Calculated properties

Ca3SnSe4 (P4/mmm), -2.4% biaxial strain in the (001) plane / DFT-PBEsol / volume 24.7 Å³ per atom
IrPtGe4 (P4/mmm) / MS0 / density of states within about 0.2 eV of the Fermi level 0.228 states/eV per atom
trigonal LaAuZnP2 (lanthanum gold zinc phosphide) (#156) / DFT-r2SCAN / lowest optical phonon at the zone centre (negative if imaginary) 53.83 cm⁻¹
orthorhombic VHfCN (#31) / BEEF-vdW / energy of formation -0.72 eV per atom
cubic TiMnRhSi (titanium manganese rhodium silicide) (#216) / DFT (LDA) (remark: without LO-TO splitting) / top optical phonon 317 cm⁻¹
orthorhombic intermetallic ScHf3Ti2 (#38) / DFT-r2SCAN / theoretical band gap 0.00 eV
MgHgO2 (R-3m) / DFT-r2SCAN / lowest optical phonon at the zone centre (negative if imaginary) 134.5 cm⁻¹ / mean electronic relative permittivity 4.837 / long-wavelength refractive index (mean over directions) 2.199
tetragonal intermetallic LaPt2Sn2 (#139) / DFT-r2SCAN / resistivity from phonons at 300 K (in the basal plane) 12.24 μΩ cm / resistivity from phonons at 300 K (along c) 36.30 μΩ cm / electron-phonon coupling constant λ 0.401 / electrons' mean free path at 300 K 9.507 nm
cubic Mg3InN (magnesium indium nitride) (#221) / DFT-r2SCAN / volume 16.5 Å³ per atom
monoclinic SnHf2Se4Te2 (#12) / HSE06+D3(BJ) / density of states within about 0.4 eV of the Fermi level 0.210 states/eV per atom
tetragonal TaSi (tantalum silicide) (#141) / optB88-vdW / density of states within about 0.2 eV of the Fermi level 0.674 states/eV per atom / mean Fermi velocity 4.865 10⁵ m/s
monoclinic Y2ScAg3O6 (yttrium scandium silver oxide) (#12) / WC / theoretical band gap 2.31 eV
monoclinic CO2 (#5) / DFT-r2SCAN / volume 9.1 Å³ per atom [expt.: CO2 (Pa-3): volume 14.82 Å³/atom (150 K, diffraction)]
fluorite-type SrCl2 (#225), -0.8% uniaxial strain parallel to [110] / MACE-MPA-0+D3(BJ) (machine-learned potential) / volume 28.0 Å³ per atom [expt.: unstrained SrCl2 (Fm-3m): volume 28.23 Å³/atom (diffraction)]
monoclinic ordered Cd0.25Hg0.25Zn0.5S (#8), under 2 GPa / SevenNet-0 (machine-learned potential) / volume 22.6 Å³ per atom
rhombohedral Tb2B (terbium boride) (#166) / DFT-PBEsol / net moment 4.38 μB per atom
tetragonal ordered In0.2Al0.8Sb (#119), biaxially strained by -2.4% in the (001) plane, cell otherwise fixed / DFT-HSE06 / theoretical band gap 1.56 eV
trigonal LiAlSe2 (lithium aluminum selenide) (#164) / r2SCAN+D3(BJ) / volume 18.4 Å³ per atom
Mg2Cd3S5 (R-3m), -2% biaxial strain in the (10-10) plane / SCAN0 / theoretical smallest direct gap 3.399 eV
orthorhombic WGe5C6 (#21) / PET-OMat-S (machine-learned potential) / shear modulus (Hill average) 102.3 GPa / Young's modulus (Hill average) 252.9 GPa / Poisson's ratio (Hill average) 0.236 / longitudinal speed of sound in a polycrystal 6.596 km/s / transverse speed of sound in a polycrystal 3.877 km/s / elastic Debye temperature 550.0 K
Rb2AgTlI4 (P2/m) / DSH+SOC / theoretical smallest direct gap 4.745 eV
orthorhombic Cs2PdSe2 (cesium palladium selenide) (#71), constrained to the Cs2PdS2 lattice / DD-r2SCANH / theoretical smallest direct gap 2.693 eV
Hf5Zn (P-62m) / PET-OMAD-S (machine-learned potential) (remark: without LO-TO splitting) / top optical phonon 149 cm⁻¹
AlZrZn2 (P4/mmm) / DFT-PBEsol (remark: without LO-TO splitting) / top optical phonon 253 cm⁻¹